Simulation summary

Crystal & Space group & Case & Method & Remark & Magnetic moment per atom [μ_B/atom] & experimental value \\
\hline
PdCo$_2$Ni & P2$_1$/m & +2% biaxial strain in the (100) plane & DFT-PBEsol & - & 1.1 & - \\
Sm$_2$YCdZn$_4$ & R-3m & - & DFT (LDA) & - & 1.5 & - \\
Co5Pd3 & P-6m2 & - & revPBE & - & 1.2 & - \\
Mg7V & I4/mmm & +1.2% biaxial strain in the (110) plane & LAK & - & 0.0 & - \\
Sb$_2$VMoO$_8$ & Pc & - & DFT-r2SCAN & - & 0.2 & - \\
SrTi2Si2 & P-3m1 & - & optB86b-vdW & - & 0.3 & - \\
NaFeO$_2$ & C2/m & +1.6% biaxial strain in the (100) plane & AM05 & - & 0.0 & unstrained NaFeO2 (R-3m): saturation moment per atom = 1.25 μB (in a saturating field, pulsed-field magnetization to 25 T) \\
ScTiO$_3$ & R-3c & - & PW91 & - & 0.2 & - \\
GdPt3 & Pm-3m & on the lattice of GdIr3 & DFT-PBEsol & - & 1.8 & - \\
Mn$_4$FeGaO$_7$ & P6$_3$/mmc & - & PBE+U & - & 0.0 & - \\
Cr$_2$PtSe$_2$Te$_4$ & P3m1 & - & HSEsol & - & 0.6 & - \\
Ba1 Mn1 O6 Sr1 W1 & F-43m & at 12 GPa & DFT-r2SCAN & doubtful: the k-mesh, or the interpolation on it, may be too coarse & 0.4 & - \\
CuIn$_2$SnO$_6$ & P-6m2 & on the lattice of CdIn2SnO6 & DFT-PBEsol & - & 0.1 & - \\
MgCuAl$_4$O$_8$ & F-43m & +2% uniaxial strain along [001] & DFT-PBEsol & - & 0.1 & - \\
NaNiAlF$_6$ & P321 & - & PBE+U & - & 0.2 & - \\
ordered Ta$_{0.5}$Nb$_{0.5}$Co$_2$ & F-43m & - & DFT-r2SCAN & - & 1.1 & - \\